DFT results

CuGe2Sb2 in Pm by r2SCAN+rVV10 => volume per atom 23.6 Å³/atom
Cu5O4 in C2/m by r2SCAN+U => magnetic moment 0.00 μ_B/atom
V₃Mn₂Fe in Cmmm by r2SCAN => volume per atom 13.3 Å³/atom
Fe₂AlCrO₆ in Pna2₁ by r2SCAN+U => bulk elastic modulus 197 GPa
L10 NiPt in P4/mmm, (100) surface by r2SCAN => E_surf 1.99 J m⁻²
Ti₄Te₅ in I4/mmm by r2SCAN+rVV10 (remark: the magnetic order is undecided) => magnetic moment 0.00 μ_B/atom
Rb₅K₄Pt₂C₄I₅ in C2 by HSE06 => calculated E_g (direct) 1.58 eV
BaTa₅Ni₃ in C2/m by r2SCAN => volume per atom 21.7 Å³/atom
Ga₂TaO₅ in Pca2₁ by r2SCAN => magnetic moment 0.00 μ_B/atom
TlFeO(CO₃) in P-62m by r2SCAN+U => density 6.11 g cm⁻³, decomposition energy (negative if stable) 117 meV atom⁻¹
Ni2Sc2Te5 in C2/m by r2SCAN+rVV10 => volume per atom 26.1 Å³/atom
sodium nickel phosphate in Cc by r2SCAN+U => volume per atom 10.9 Å³/atom
HfSbSiSe₆ in P-1 by HSE06+D3 => density 5.94 g cm⁻³
yttrium zirconate (010) surface in Cm by r2SCAN => E_surf 1.11 J m⁻²
AgCuHgSiS₄ in I-4 by r2SCAN => bulk elastic modulus 72 GPa
rock-salt PbSe in Fm-3m by r2SCAN => shear modulus 30 GPa, modulus of elasticity in tension 74 GPa [lab value: shear modulus 26.2 GPa (isotropic average of measured elastic constants), Young's modulus 64.8 GPa]